{"formula": "Co4Cu3Ge2", "sg": "P-3m1", "xc": "PBEsol", "lowest zone-center optical phonon frequency (negative if imaginary) [cm^-1]": 96.76}
{"formula": "Pb2In2KCs", "sg": "P4mm", "case": "under +3.38% shear between [100] and [001]", "xc": "HSE06", "lowest zone-center optical phonon frequency (negative if imaginary) [cm^-1]": 20.87}
{"formula": "ZnPtSc", "sg": "P-62m", "xc": "PET-MAD-S 1.6 (machine-learned potential)", "lowest zone-center optical phonon frequency (negative if imaginary) [cm^-1]": 81.11}
{"formula": "Mg4PdCu", "sg": "I422", "xc": "PET-OMat-S (machine-learned potential)", "lowest zone-center optical phonon frequency (negative if imaginary) [cm^-1]": 118.7}
{"formula": "NiPt2Ru3", "sg": "P4/mmm", "case": "+1.5% (100) biaxial strain, out-of-plane dimension fixed", "xc": "MACE-MPA-0 (machine-learned potential)", "lowest zone-center optical phonon frequency (negative if imaginary) [cm^-1]": 77.19}
{"formula": "Pd2YGe2", "sg": "I4/mmm", "case": "uniaxial [100] strain of +1%", "xc": "HSE06", "lowest zone-center optical phonon frequency (negative if imaginary) [cm^-1]": 77.36}
{"formula": "KAsF6", "sg": "R-3", "xc": "r2SCAN", "lowest zone-center optical phonon frequency (negative if imaginary) [cm^-1]": 63.40, "average high-frequency dielectric constant": 1.965, "directionally averaged long-wavelength refractive index": 1.402, "extraordinary minus ordinary refractive index": 0.012}
{"formula": "Ag4CaP2", "sg": "Cmmm", "case": "(001) in-plane biaxial strain of -1.6%", "xc": "PBEsol", "lowest zone-center optical phonon frequency (negative if imaginary) [cm^-1]": 77.74}
{"formula": "In2CuPSe2", "sg": "I-4m2", "case": "at p = 4 GPa", "xc": "PBEsol", "lowest zone-center optical phonon frequency (negative if imaginary) [cm^-1]": 39.07}
{"formula": "Ag2RuSc3", "sg": "P4/mmm", "xc": "PBEsol", "lowest zone-center optical phonon frequency (negative if imaginary) [cm^-1]": 77.70, "ρph(300 K) in the ab plane [micro-ohm cm]": 17.16, "phonon resistivity ρph parallel to c at T = 300 K [micro-ohm cm]": 12.03, "electron-phonon coupling constant λ": 0.280, "electron mean free path (EMFP) at 300 K [nm]": 7.933}
{"formula": "stannite SnZnCu2Se4", "case": "uniaxial [110] strain of -2.4%", "xc": "vdW-DF-C09", "lowest zone-center optical phonon frequency (negative if imaginary) [cm^-1]": 42.62}
{"formula": "Sn2CuAu2Ni", "sg": "Immm", "case": "ε = +2.25% along [001], all other strain components zero", "xc": "HSE06", "lowest zone-center optical phonon frequency (negative if imaginary) [cm^-1]": 44.92}
{"formula": "SrAc2S2H4", "sg": "I4/mmm", "xc": "SOGGA", "lowest zone-center optical phonon frequency (negative if imaginary) [cm^-1]": 58.18, "average high-frequency dielectric constant": 6.093, "directionally averaged long-wavelength refractive index": 2.468}
{"formula": "Ga2VTa", "sg": "Amm2", "case": "(001) in-plane biaxial strain of -0.8%", "xc": "HSE06", "lowest zone-center optical phonon frequency (negative if imaginary) [cm^-1]": 44.99}
{"formula": "MnCrTa2", "sg": "P4/mmm", "xc": "HISS", "lowest zone-center optical phonon frequency (negative if imaginary) [cm^-1]": -210.8}
{"formula": "wolframite-type MgWO4", "sg": "P2/c", "case": "+3.38% shear strain between [100] and [010]", "xc": "r2SCAN", "lowest zone-center optical phonon frequency (negative if imaginary) [cm^-1]": 99.15, "average high-frequency dielectric constant": 4.092, "directionally averaged long-wavelength refractive index": 2.023, "lab value": "unstrained MgWO4 (P2/c): refractive index 2.2027 (at 633 nm, greatest principal value, prism coupler)"}
{"formula": "Bi4O7", "sg": "P-1", "case": "(001) in-plane biaxial strain of -2%", "xc": "PBEsol", "lowest zone-center optical phonon frequency (negative if imaginary) [cm^-1]": 49.75}
{"formula": "Al3GaN3Sb", "sg": "Cm", "xc": "HSE06", "lowest zone-center optical phonon frequency (negative if imaginary) [cm^-1]": -88.35}
{"formula": "PdNiLaAs2", "sg": "I-4m2", "case": "(110) in-plane biaxial strain of +1%", "xc": "r2SCAN", "lowest zone-center optical phonon frequency (negative if imaginary) [cm^-1]": -38.91}
{"formula": "Nb4AsP3", "sg": "Pmm2", "xc": "PET-MAD-S 1.6 (machine-learned potential)", "lowest zone-center optical phonon frequency (negative if imaginary) [cm^-1]": 81.89}
{"formula": "InSn3O", "sg": "Pm-3m", "case": "(001) in-plane biaxial strain of +1%", "xc": "PBEsol", "lowest zone-center optical phonon frequency (negative if imaginary) [cm^-1]": -178.5}
{"formula": "In6AsP3Sb2", "sg": "P1", "xc": "PET-MAD-S 1.6+D3(BJ) (machine-learned potential)", "lowest zone-center optical phonon frequency (negative if imaginary) [cm^-1]": 41.62}
{"formula": "InAlPSb", "sg": "R3m", "xc": "r2SCAN", "lowest zone-center optical phonon frequency (negative if imaginary) [cm^-1]": 36.42}
{"formula": "ZnSc2O4", "sg": "R3m", "xc": "PBEsol", "lowest zone-center optical phonon frequency (negative if imaginary) [cm^-1]": 91.86, "average high-frequency dielectric constant": 4.550, "directionally averaged long-wavelength refractive index": 2.133, "extraordinary minus ordinary refractive index": -0.047}